First-principles data

Fe4CoPt5 [P4/mmm] / BLYP / net magnetic moment: 1.49 μB per atom
alpha-Sn [Fd-3m], -1.5% uniaxial strain along [111] / PET-MAD-S 1.6 (machine-learned potential) / volume: 35.3 Å³ per atom [observed: unstrained Sn (Fd-3m): volume = 34.19 Å³/atom (diffraction)]
ordered MgSe0.75Te0.25 [No. 8], +3% isotropic strain within the (001) plane / PET-MAD-S 1.6 (machine-learned potential) / energy relative to the unstrained cell: 9.254 meV/atom / mean in-plane stress, positive in tension: 1.739 GPa
beta-tin(IV) nitride / DFT-PBE / theoretical band gap: 0.15 eV [observed: Sn3N4 (γ, spinel, Fd-3m): band gap = 1.6 eV (direct, approximate)]
orthorhombic tridymite (silicon dioxide) [No. 20], +1.5% axial strain in the [010] direction / DFT-PBEsol (remark: without LO-TO splitting) / highest zone-center phonon frequency: 1238 cm⁻¹ [observed: unstrained SiO2 (rutile (stishovite), P42/mnm): highest zone-centre phonon = 967 cm⁻¹ (Raman scattering)]
Al7 As4 Sb3 [No. 160], +0.5% isotropic strain within the (0001) plane / optB88-vdW / hole mass (harmonic mean over directions): 0.240 m_e
S4 V1 W1, nanosheet / DFT-r2SCAN / work function: 6.00 eV
Al1 In1 O3 [No. 194] / DFT-PBEsol / volume: 10.9 Å³ per atom
Li1 Sb1 Se2, nanosheet, +2% in-plane biaxial strain / DFT (LDA) (remark: without LO-TO splitting) / highest zone-center phonon frequency: 305 cm⁻¹
Na2H [P-3m1] / DFT (LDA) / density: 1.348 g/cm³ / mean distance to the nearest neighbour: 2.397 Å / lattice constant a: 3.343 Å / lattice constant c: 5.981 Å / mean distance from the Na site to its 3 nearest neighbours: 2.397 Å
N1 Pt3 [No. 182] / DFT-PBEsol / volume: 13.4 Å³ per atom
O6 Si2 Sn1 Zn1 [No. 15], +0.75% isotropic strain within the (100) plane / DFT-PBEsol / theoretical smallest direct gap: 3.249 eV
w-boron nitride [No. 186] / DFT (LDA) / shear modulus (Hill average): 411.2 GPa / Young's modulus (Hill average): 923.6 GPa / elastic constant C11: 1005 GPa / elastic constant C12: 150.5 GPa / elastic constant C13: 64.32 GPa [observed: BN (cubic, F-43m): shear modulus = 409 GPa; BN (α, P63/mmc): Young's modulus = 33.73 GPa (ceramic, 298 K, hot-pressed, perpendicular to pressing direction)]
ordered RuGe0.25Si0.75 [No. 146] / PET-OMat-S (machine-learned potential) (remark: without LO-TO splitting) / highest zone-center phonon frequency: 421 cm⁻¹
ordered W0.75Mo0.25Se2 [No. 44], biaxially strained by -4.5% in the (010) plane, cell otherwise fixed / PBE+D3(BJ) / hole mass (harmonic mean over directions): 0.579 m_e / energy relative to the unstrained cell: 66.13 meV/atom / mean in-plane stress, positive in tension: -13.00 GPa
titanium sesquioxide [No. 166] / DFT (LDA) / theoretical band gap: 0.45 eV [observed: Ti2O3 (corundum, R-3c): band gap = 0.1 eV (approximate, low-temperature insulating phase)]